Crystal, Symmetry, Method, Result, expt.
Ba5V5O14, C2/m, r2SCAN+U, average Bader volume of Ba 22.7 Å3; average Bader volume of V 7.9 Å3; average Bader volume of O 14.1 Å3, -
In2NiYb, Cmcm, r2SCAN, In NQCC (absolute value) 165 MHz; In NQR frequency ν_NQR (highest line) 27.2 MHz, -
TlRa2Cu2CmO7, Pmm2, HSE06, calculated band gap 2.09 eV, -
O24P6Ti5V, P1, r2SCAN+U, occupation n_2p per O atom 5.0; VBM-referenced center of mass of the occupied O 2p partial DOS -5.62 eV, -
HgK6O2, P-31m, r2SCAN+rVV10, calculated band gap 0.00 eV, -
Cr2O12P3Te, Cc, r2SCAN+U, occupation n_5p per Te atom 2.3; VBM-referenced center of mass of the occupied Te 5p partial DOS -4.06 eV; occupation n_2p per O atom 5.0; VBM-referenced center of mass of the occupied O 2p partial DOS -4.31 eV, -
Br2Cl6K2Mn3, R-3m, r2SCAN+U+rVV10 shifted to the HSE06 gap, absorption threshold for vertical transitions at α = 1 μm⁻¹ 5.56 eV; calculated blueshift of the absorption onset from the bandgap 0.79 eV; absorption threshold for vertical transitions at α = 10 μm⁻¹ 6.17 eV; direct absorption coefficient at 589 nm 0.00 per μm; theoretical maximum power conversion efficiency of a 0.5 μm thick solar cell from direct absorption 0.0 %, -
K2CuVSe4, Fddd, r2SCAN+rVV10, energy separation ΔE to the next valence band 0.00 eV, -
Ag4In7La3, C2/m, r2SCAN, lanthanum 5d density of states at the Fermi energy per eV per lanthanum atom 0.82; lanthanum 4f density of states at the Fermi energy per eV per lanthanum atom 0.084; silver 4d density of states at the Fermi energy per eV per silver atom 0.060; indium 5s density of states at the Fermi energy per eV per indium atom 0.045; indium 5p density of states at the Fermi energy per eV per indium atom 0.35, -
Rb3AuPo, P63/m, r2SCAN+rVV10, average partial charge on rubidium by Bader partitioning 0.73 e; average partial charge on gold by Bader partitioning -0.70 e; average partial charge on polonium by Bader partitioning -1.48 e, -
MgS, R3m, r2SCAN, volume 22.7 Å3/atom, MgS (Fm-3m): volume 17.61 Å³/atom (diffraction)
Ga9ScY2, P4/mmm, r2SCAN, color coordinate L* 88; a* value -3; CIE 1976 b* coordinate 1; C* 3, -